Cd1 Hg1 Te2 in Ima2 was studied in GGA-PBE, where its heat of formation equals -0.33 eV atom⁻¹.
Hf1 O6 Sn2 Ti1 in Amm2 (-2.4% uniaxial strain along [001]) was studied in LAK, where its harmonic mean of the directional hole effective masses equals 0.506 m0.
Ni1 Pt1 Si2 in Pmc2<sub>1</sub> was studied in PET-OMAD-S (machine-learned potential), where its atomic volume equals 13.3 Å3/atom.
hexagonal NiSe in P63/mmc was studied in LDA, where its atomic volume equals 14.4 Å3/atom. Experimentally, NiSe (P63/mmc) has a volume of 15.55 Å³/atom (diffraction).